{"formula": "2H-aluminum monophosphide", "xc": "r²SCAN", "longitudinal speed of sound in a polycrystal [km/s]": 8.210, "transverse speed of sound in a polycrystal [km/s]": 4.643, "elastic Debye temperature [K]": 561.8, "measured": "AlP (F-43m): Debye temperature 687 K (300 K)"}
{"formula": "rock-salt stannous selenide", "sg": "Fm-3m, cubic", "xc": "r²SCAN", "longitudinal speed of sound in a polycrystal [km/s]": 4.016, "transverse speed of sound in a polycrystal [km/s]": 2.315, "elastic Debye temperature [K]": 254.7, "measured": "SnSe (Pnma): longitudinal speed of sound 2730 m/s (ultrasonic pulse echo), transverse speed of sound 1250 m/s (ultrasonic pulse echo); SnSe (orthorhombic Pnma): Debye temperature 206 K (single crystal, calorimetric, heat capacity)"}
{"formula": "B2 FeRh", "sg": "Pm-3m", "xc": "MACE-MPA-0 (machine-learned potential)", "longitudinal speed of sound in a polycrystal [km/s]": 5.377, "transverse speed of sound in a polycrystal [km/s]": 2.492, "elastic Debye temperature [K]": 349.1}
{"formula": "BaEu3O4", "sg": "Pm-3m", "xc": "MACE-MPA-0 (machine-learned potential)", "longitudinal speed of sound in a polycrystal [km/s]": 4.399, "transverse speed of sound in a polycrystal [km/s]": 2.615, "elastic Debye temperature [K]": 328.4}
{"formula": "rock-salt InN", "sg": "Fm-3m", "xc": "DFT-LDA", "longitudinal speed of sound in a polycrystal [km/s]": 6.220, "transverse speed of sound in a polycrystal [km/s]": 3.576, "elastic Debye temperature [K]": 509.5, "measured": "InN (P63mc): Debye temperature 660 K (calorimetric, fit over narrow temperature range, heat capacity Debye fit)"}
{"formula": "antifluorite dimagnesium plumbide", "case": "constrained to the Mg2Sn lattice", "xc": "CHGNet 0.3.0 (machine-learned potential)", "longitudinal speed of sound in a polycrystal [km/s]": 2.631, "transverse speed of sound in a polycrystal [km/s]": 0.598, "elastic Debye temperature [K]": 68.38, "measured": "unstrained Mg2Pb (Fm-3m): Debye temperature 274 K"}
{"formula": "L12 PbPt3", "xc": "PET-OMat-S (machine-learned potential)", "longitudinal speed of sound in a polycrystal [km/s]": 3.482, "transverse speed of sound in a polycrystal [km/s]": 1.467, "elastic Debye temperature [K]": 190.0}
{"formula": "TaWV2", "sg": "Fm-3m, cubic", "xc": "PET-OMat-S (machine-learned potential)", "longitudinal speed of sound in a polycrystal [km/s]": 4.339, "transverse speed of sound in a polycrystal [km/s]": 1.511, "elastic Debye temperature [K]": 206.3}